Simulation summary

1. F4 Li1 Y1 (I41/amd): r2SCAN meta-GGA V/N 13.1 Å³ per atom [measured: F4 Li1 Y1 (I41/a): volume 11.93 Å³/atom (diffraction)]
2. Au1 In1 Sb8 Zn2 (P21): r2SCAN meta-GGA total magnetic moment per atom 0.00 μB/atom
3. T12-Si: r2SCAN meta-GGA V/N 20.8 Å³ per atom [measured: Si (Fd-3m): volume 20.02 Å³/atom (300 K, diffraction)]
4. Cu1 Li1 Pb1 Rh2 Sn1 Zr2 (R3m): r²SCAN+rVV10 total magnetic moment per atom 0.00 μB/atom